First-principles data

formula  symmetry  case  experiment  method  remark  highest zone-center phonon frequency [cm⁻¹]
GaInS₃  Cmc2₁  -  -  HSE06+D3(BJ)  without LO-TO splitting  407
BiPbLi  P4/nmm  -  -  PBEsol  without LO-TO splitting  276
Cu₃Ni₂Zr  P6/mmm  -  -  PBEsol  without LO-TO splitting  370
Bi₂Al₃AgTe₂  P4̄m2  -  -  PBEsol  without LO-TO splitting  321
RbBe2F5  C2  +6.75% shear strain between [001] and [010]  -  PBEsol  without LO-TO splitting  951
HfTiMnRu  P4mm  -  -  PBEsol  without LO-TO splitting  306
CuAuK₂Te₂  P6̄m2  -  -  r2SCAN  without LO-TO splitting  146
GaYN₂  P4̄m2  -  -  AM05  without LO-TO splitting  597
27R-silicon carbide  -  -1.5% uniaxial deformation along [11̄00]  unstrained SiC (3-layer polytype, F-43m): highest zone-centre phonon 795 cm⁻¹ (Raman)  non-SCC DFTB (tight binding)  without LO-TO splitting  836
Zn₂CuY₃  P3̄m1  -  -  PBEsol  without LO-TO splitting  162
Pd₂ReTi₃  P4/mmm  -  -  PET-OMat-S (machine-learned potential)  without LO-TO splitting  300
AlInCuLiTe₄  I4̄  -  -  PBEsol  without LO-TO splitting  369
Cu₂Sc₂Ba₃O₅Te₂  I4/mmm  -  -  HSE06  without LO-TO splitting  733
ordered Sr₁.₇₅Ca₀.₂₅N  R3m  -  -  HSE06  without LO-TO splitting  424
hcp ruthenium  -  +3% uniaxial deformation along [112̄0]  -  LDA  without LO-TO splitting  271
RhLiRb₂F₆  Fm3̄m  -  -  HSE06  without LO-TO splitting  530